Benchmark for (H3O)4(SO4)2·9H2O (Cm)

Volume: calculated: r²SCAN+rVV10 8.26 Å³/atom | expt.: 8.76 Å³/atom (diffraction)